DFT results

DFT-PBEsol gives GaBP2 (space group R3m) (+1% uniaxial strain along [0001]) a lowest zone-centre optic mode frequency (negative when imaginary) of 125.4 cm^-1.
Measurements on MgTiO3 (R-3) find a band gap of 3.7 eV (geikielite). DFT-HSE06 predicts that ilmenite-type MgTiO3 has a calculated band-gap energy of 5.42 eV.
DFT-PBE predicts that MnP-type FeP (space group Pnma) (-2% biaxial strain in the (010) plane) has a magnetic moment of 0.00 μB/atom.
PET-OMat-S (machine-learned potential) predicts that RuCu intermetallic (space group Pm-3m) (remark: without LO-TO splitting) has a highest-frequency Γ mode without LO–TO splitting of 254 cm^-1.
MACE-MPA-0 (machine-learned potential) predicts that InScB4N6 (space group P3m1) has an elastic stiffness constant C11 of 420.9 GPa, an elastic stiffness constant C12 of 116.4 GPa, an elastic stiffness constant C13 of 175.9 GPa, an elastic stiffness constant C33 of 420.6 GPa and an elastic stiffness constant C44 of -87.26 GPa.
DFT-PBE gives Al3As2Sb (space group Cm) an orientationally averaged effective hole mass (harmonic average) of 0.208 m0.
As measured, GaSb (F-43m) has a = 6.09 Å (single crystal, 300 K). DFT-PBEsol predicts that zinc-blende GaSb (space group F-43m) has a ⟨dNN⟩ of 2.647 Å, a unit cell dimension a of 6.112 Å and an average of the 4 shortest interatomic distances from the Ga site of 2.647 Å.
optB86b-vdW predicts that NaSr2OsS6 (sodium strontium osmium sulfide) (space group Fm-3m) (at 1.5 GPa) has an electronic DOS in a window of about ±0.2 eV centered on the Fermi energy of 0.856 states/eV per atom.
SevenNet-l3i5 (machine-learned potential) gives La4FeRu3Si4 (lanthanum iron ruthenium silicide) (space group I-42m) a Hill-averaged shear modulus GH of 29.63 GPa, an E_Hill of 77.28 GPa, an elastic stiffness constant C11 of 169.7 GPa, an elastic stiffness constant C12 of 49.44 GPa, an elastic stiffness constant C13 of 41.07 GPa and an elastic stiffness constant C33 of 62.67 GPa.
In experiments on BaAuBi (P63/mmc) at ambient pressure, the volume is 31.84 Å³/atom (diffraction). WC predicts that BaAuBi intermetallic (space group P63/mmc) (at 1 GPa) has an atomic volume of 30.6 A^3/atom.
GFN1-xTB (tight binding) gives GeSi2 (space group Imma) a Hill-averaged shear modulus GH of 42.43 GPa and an E_Hill of 108.4 GPa.
vdW-DF-C09 gives PdNiSi2 (palladium nickel silicide) (space group Pmn21) (-3% biaxial strain in the (100) plane) an electronic DOS in a window of about ±0.2 eV centered on the Fermi energy of 0.239 states/eV per atom.
RPBE predicts that ScTiN2 (scandium titanium nitride) (space group P4/mmm) has an atomic volume of 10.7 A^3/atom.
PET-OMat-S (machine-learned potential) predicts that InGaAlP3 (indium gallium aluminum phosphide) (space group P3m1) (+1% biaxial strain in the (10-10) plane) has an atomic volume of 22.9 A^3/atom.
PBEsol0 predicts that Mg3FeSi2O8 (space group Pmc21) has a highest spin magnetic moment among all atomic sites of 3.690 μB.
r²SCAN+rVV10 gives PbBr2 (lead bromide) (space group Cmce) (+3% biaxial strain in the (001) plane) a largest Br–ligand distance in the first coordination shell of 3.066 Å and an ε⊥ (normal to the (001) plane) of -3.534 %.